DFT (r2SCAN) gives CoB2O4 (C2/c) (remark: not the ground state) a unit-cell parameter a of 9.365 Å, a b-axis length of 5.505 Å, a unit-cell edge length c of 4.387 Å and a β (conventional cell) of 107.5 °. Experimentally, it has a = 9.346, b = 5.62, c = 4.433 Å (on the paper's own axes).
DFT (r2SCAN) predicts that the point defect In(Mg) in cubic MgPd2Ga (Fm-3m) (1 in every 8 substituted) has a unit-cell parameter a of 6.223 Å, a mean dopant–neighbour distance over the 8 closest atoms of 2.722 Å and a change in cell volume per atom of 1.162 %.
DFT (r2SCAN) gives orthorhombic ordered Ga0.5Al0.5P (Pmm2) a unit-cell parameter a of 3.866 Å, a b-axis length of 11.60 Å and a unit-cell edge length c of 5.465 Å.
DFT (r2SCAN) predicts that the point defect C(N) (next to 4 Sc and 1 Y) in orthorhombic YSc2N3 (Cmcm) (1 in every 18 substituted) has a unit-cell parameter a of 11.47 Å, a b-axis length of 6.619 Å, a unit-cell edge length c of 4.660 Å, a mean dopant–neighbour distance over the 5 closest atoms of 2.270 Å and a change in cell volume per atom of 0.715 %.
DFT (r2SCAN) predicts that Bi substituting for Sn in Sr2SnO4 (P42/ncm) (1 in 4) has a unit-cell parameter a of 5.880 Å, a unit-cell edge length c of 12.48 Å, a mean dopant–neighbour distance over the 6 closest atoms of 2.181 Å and a change in cell volume per atom of 3.582 %.
DFT (r2SCAN) predicts that Au substituting for Cu in Ca3Pt3Cu (Cmcm) (1 in 6) has a unit-cell parameter a of 4.275 Å, a b-axis length of 10.19 Å, a unit-cell edge length c of 13.79 Å, a mean dopant–neighbour distance over the 4 closest atoms of 2.697 Å and a change in cell volume per atom of 0.741 %.
DFT (r2SCAN) gives In substituting for Sr in SrAl4O7 (C2/c) (1 in 4) a unit-cell parameter a of 13.01 Å, a b-axis length of 9.007 Å, a unit-cell edge length c of 5.533 Å, a mean dopant–neighbour distance over the 7 closest atoms of 2.616 Å and a change in cell volume per atom of -0.875 %.
DFT (r2SCAN) gives tetragonal La2BiTe (I41/amd) a unit-cell parameter a of 6.578 Å, a unit-cell edge length c of 13.17 Å, a theoretical density of 7.162 g/cc, a mean nearest-neighbor separation of 3.280 Å and a shortest interatomic distance of 3.277 Å.
DFT (r2SCAN) gives S substituting for Te (next to 1 Be) in BeCd4Te5 (Cm) (1 in 15) a unit-cell parameter a of 7.750 Å, a b-axis length of 22.40 Å, a unit-cell edge length c of 4.450 Å, an average distance from the impurity site to its closest neighbour of 2.093 Å and a change in cell volume per atom of -2.251 %.
hybrid DFT (HSE06) predicts that the point defect As(Se) in tetragonal AgAlGeSe4 (I-4) (1 in every 20 substituted) has a unit-cell parameter a of 5.878 Å, a unit-cell edge length c of 10.43 Å, a mean dopant–neighbour distance over the 3 closest atoms of 2.493 Å and a change in cell volume per atom of 0.230 %.
DFT (r2SCAN) gives the point defect F(C) in tetragonal HfNb2CN2 (I4mm) (1 in every 5 substituted) a unit-cell parameter a of 3.156 Å, a unit-cell edge length c of 13.84 Å, a mean dopant–neighbour distance over the 6 closest atoms of 2.478 Å and a change in cell volume per atom of 1.641 %.
DFT (r2SCAN) predicts that orthorhombic HfNi3 (Pmmn) has a unit-cell parameter a of 4.137 Å, a b-axis length of 5.201 Å, a unit-cell edge length c of 4.722 Å, a theoretical density of 11.59 g/cc, a mean nearest-neighbor separation of 2.510 Å and a mean interatomic distance between nickel and its 12 nearest neighbouring atoms of 2.615 Å.
DFT (r2SCAN) gives hexagonal ScPtGa (P-62m) a unit-cell parameter a of 7.214 Å and a unit-cell edge length c of 3.444 Å.
DFT-PBEsol gives AgBi2Se3Cl (P21/m) a unit-cell parameter a of 7.956 Å, a b-axis length of 4.085 Å, a unit-cell edge length c of 11.04 Å, a theoretical density of 7.627 g/cc, a mean nearest-neighbor separation of 2.784 Å and a β (conventional cell) of 104.4 °. When it is measured, a = 7.974, b = 4.107, c = 11.135 Å (X-ray diffraction, on the paper's own axes).
DFT (r2SCAN) gives CsCl-type YbIn a unit-cell parameter a of 3.771 Å. Experimentally, YbIn (Pm-3m) has a = 3.814 Å (CsCl type, 298 K).
DFT (r2SCAN) predicts that tetragonal TaW6Al (P4/mmm) has a unit-cell parameter a of 4.484 Å and a unit-cell edge length c of 6.363 Å.
DFT (r2SCAN) gives Hf substituting for In in MgInAlTe4 (I-4) (1 in 5) a unit-cell parameter a of 6.230 Å, a unit-cell edge length c of 12.41 Å, a mean dopant–neighbour distance over the 4 closest atoms of 2.775 Å and a change in cell volume per atom of 0.333 %.
DFT-PBEsol predicts that orthorhombic iron(III) arsenate (Pmn21) (remark: not the ground state) has a unit-cell parameter a of 5.818 Å, a b-axis length of 4.908 Å and a unit-cell edge length c of 4.705 Å.
DFT (r2SCAN) predicts that tetragonal Ba2Au4AgSi3 (P-4m2) has a unit-cell parameter a of 4.594 Å and a unit-cell edge length c of 10.41 Å.
hybrid DFT (HSE06) predicts that the point defect Sn(Bi) (3-fold site) in rhombohedral CaBi2TiO6 (R3) (1 in every 6 substituted) has a unit-cell parameter a of 5.759 Å, a unit-cell edge length c of 14.52 Å, a mean dopant–neighbour distance over the 3 closest atoms of 2.117 Å and a change in cell volume per atom of -1.788 %.
DFT-PBEsol predicts that tetragonal MnFe2Ni3 (P4/nmm) has a unit-cell parameter a of 3.483 Å, a unit-cell edge length c of 10.61 Å, a theoretical density of 8.842 g/cc, a mean nearest-neighbor separation of 2.463 Å and a shortest interatomic distance of 2.463 Å.
DFT (r2SCAN) predicts that the point defect Hg(Zn) (site 1 of 5) in triclinic MgZn5SeTe5 (P1) (1 in every 10 substituted) has a unit-cell parameter a of 4.321 Å, a b-axis length of 7.117 Å, a unit-cell edge length c of 11.47 Å, a mean dopant–neighbour distance over the 4 closest atoms of 2.778 Å and a change in cell volume per atom of 1.850 %.
hybrid DFT (HSE06) gives Cs2SrSn2S4 (C2/m) a unit-cell parameter a of 18.15 Å, a b-axis length of 4.158 Å, a unit-cell edge length c of 8.824 Å, a theoretical density of 4.041 g/cc, a mean nearest-neighbor separation of 2.794 Å and a β (conventional cell) of 117.4 °.
DFT (r2SCAN) gives the point defect Pb(Ta) in β-tantalum heminitride (1 in every 18 substituted) a unit-cell parameter a of 5.345 Å, a unit-cell edge length c of 4.936 Å, a mean dopant–neighbour distance over the 3 closest atoms of 2.447 Å and a change in cell volume per atom of 2.209 %.
DFT (r2SCAN) gives trigonal Sr3VSi2O8 (P-3m1) a unit-cell parameter a of 5.465 Å and a unit-cell edge length c of 6.977 Å.
DFT (r2SCAN) gives the point defect Ag(Ir) in hexagonal Ti2IrAl3 (P63/mmc) (1 in every 6 substituted) a unit-cell parameter a of 5.165 Å, a unit-cell edge length c of 8.123 Å, a mean dopant–neighbour distance over the 6 closest atoms of 2.587 Å and a change in cell volume per atom of 0.909 %.
DFT (r2SCAN) predicts that the point defect Re(Al) in Ta2AlC MAX phase (P63/mmc) (1 in every 8 substituted) has a unit-cell parameter a of 3.074 Å, a unit-cell edge length c of 13.96 Å, a mean dopant–neighbour distance over the 12 closest atoms of 2.957 Å and a change in cell volume per atom of -0.032 %.
DFT-PBEsol predicts that the point defect Sn(Te) in hexagonal zinc telluride (P6422) (1 in every 12 substituted) has a unit-cell parameter a of 4.281 Å, a unit-cell edge length c of 9.489 Å, a mean dopant–neighbour distance over the 4 closest atoms of 2.622 Å and a change in cell volume per atom of -0.015 %.
r²SCAN+D3(BJ) predicts that the point defect In(Ta) (next to 6 S) in triclinic TaWS3Se (P1) (1 in every 4 substituted) has a unit-cell parameter a of 3.302 Å, a b-axis length of 5.813 Å, a unit-cell edge length c of 12.83 Å, a mean dopant–neighbour distance over the 6 closest atoms of 2.578 Å and a change in cell volume per atom of 2.829 %.
DFT (r2SCAN) predicts that TaMoC2 (P2) has a unit-cell parameter a of 2.846 Å, a b-axis length of 5.139 Å, a unit-cell edge length c of 2.983 Å, a theoretical density of 11.45 g/cc, a mean nearest-neighbor separation of 2.215 Å and a mean interatomic distance between carbon and its 6 nearest neighbouring atoms of 2.231 Å.
DFT (r2SCAN) gives triclinic ZrTiTe3 (P-1) a unit-cell parameter a of 3.966 Å, a b-axis length of 7.194 Å and a unit-cell edge length c of 9.903 Å.
DFT (r2SCAN) gives rhombohedral Y2NO (R-3m) a unit-cell parameter a of 3.420 Å and a unit-cell edge length c of 16.82 Å.